ScAgSnS4 (#74), Bi incorporated on the Sn sublattice, sublattice concentration 1/4; HSE (remark: doubtful: the run may have ended in a false, metastable or unconverged electronic or spin state); calculated maximum bandgap in the neighbourhood of the Fermi energy 0.953 eV; calculated HOMO-LUMO gap 0.000 eV; net magnetic moment of the simulation cell (spin only) 0.003 μ_B; maximum spin magnetic moment on a single atom 0.001 μ_B
La2Sn2O7 (Fd-3m), K substituting for La, 1 in 8; vdW-DF2; calculated maximum bandgap in the neighbourhood of the Fermi energy 2.003 eV; calculated HOMO-LUMO gap 0.000 eV; vs measured: undoped La2Sn2O7 (cubic, Fd-3m): optical gap = 3.93 eV (hydrothermal powder, 13 nm crystallites, from absorption edge, UV-vis diffuse reflectance)
In2GaPAs2 (#156), Al incorporated on the In sublattice (site 3 of 4), sublattice concentration 1/12; r2SCAN50; calculated maximum bandgap in the neighbourhood of the Fermi energy 2.900 eV; calculated HOMO-LUMO gap 2.900 eV
hexagonal lanthanum oxide, Ti incorporated on the La sublattice, sublattice concentration 1/18; B3PW91; calculated maximum bandgap in the neighbourhood of the Fermi energy 3.530 eV; net magnetic moment of the simulation cell (spin only) 1 μ_B; maximum spin magnetic moment on a single atom 0.810 μ_B; vs measured: undoped La2O3 (P-3m1): band gap = 6.0 eV
Ca3MgO4 (#65), Ga incorporated on the Mg sublattice, sublattice concentration 1/4; HSE; calculated maximum bandgap in the neighbourhood of the Fermi energy 2.522 eV; calculated HOMO-LUMO gap 1.275 eV; net magnetic moment of the simulation cell (spin only) 1 μ_B; maximum spin magnetic moment on a single atom 0.384 μ_B
ordered In0.5Ga0.5S0.75Se0.25 (#160); r2SCAN+D4; calculated maximum bandgap in the neighbourhood of the Fermi energy 1.270 eV; calculated HOMO-LUMO gap 1.270 eV
ordered In0.75Al0.25P0.5Sb0.5 (#38), S incorporated on the P sublattice, S doping level: 12.5%; r2SCAN+rVV10; calculated maximum bandgap in the neighbourhood of the Fermi energy 0.236 eV; calculated HOMO-LUMO gap 0.000 eV
chalcopyrite MgSiP2 (I-42d); HSE; calculated maximum bandgap in the neighbourhood of the Fermi energy 2.002 eV; calculated HOMO-LUMO gap 2.002 eV; vs measured: band gap = 2.34 eV (chalcopyrite, UV-vis-NIR transmittance)
InGa2Al2P5 (I-4m2); HSE; calculated maximum bandgap in the neighbourhood of the Fermi energy 2.094 eV; calculated HOMO-LUMO gap 2.094 eV
MgBi2O6 (#136), Ti incorporated on the Mg sublattice, sublattice concentration 1/4; HSE; calculated maximum bandgap in the neighbourhood of the Fermi energy 0.679 eV; calculated HOMO-LUMO gap 0.000 eV; vs measured: undoped MgBi2O6 (P42/mnm): optical gap = 1.61 eV (diffuse reflectance)
zinc-blende CdS (F-43m), Ge substituting for S, 1 in 16; OFR2; calculated maximum bandgap in the neighbourhood of the Fermi energy 0.392 eV; calculated HOMO-LUMO gap 0.000 eV; vs measured: undoped CdS (zincblende, F-43m): band gap = 2.4 eV (300 K, direct)
ordered Zn2Sn0.5Ge0.5O4 (#12), neutral missing Zn atom (6-fold site), 28-atom supercell; HSE (remark: doubtful: the moment doesn't fit the electron count, so bands are partly filled on this k-mesh); calculated maximum bandgap in the neighbourhood of the Fermi energy 1.411 eV; calculated HOMO-LUMO gap 0.000 eV; net magnetic moment of the simulation cell (spin only) 1.5 μ_B; maximum spin magnetic moment on a single atom 0.557 μ_B
BSi2P (#122); HSE; calculated maximum bandgap in the neighbourhood of the Fermi energy 0.948 eV; calculated HOMO-LUMO gap 0.948 eV
Sr4HfCoO8 (#65), neutral missing O atom (next to 1 Co), 28-atom supercell; r²SCAN; calculated maximum bandgap in the neighbourhood of the Fermi energy 0.478 eV; calculated HOMO-LUMO gap 0.392 eV
KCr3S5 (#12), neutral missing Cr atom (site 4 of 4), 36-atom supercell; r2SCAN+rVV10 (remark: not the ground state); calculated maximum bandgap in the neighbourhood of the Fermi energy 0.642 eV; calculated HOMO-LUMO gap 0.000 eV
ordered Mg0.25Cd0.25Zn0.5Te (#82); r2SCAN+rVV10; calculated maximum bandgap in the neighbourhood of the Fermi energy 1.912 eV; calculated HOMO-LUMO gap 1.912 eV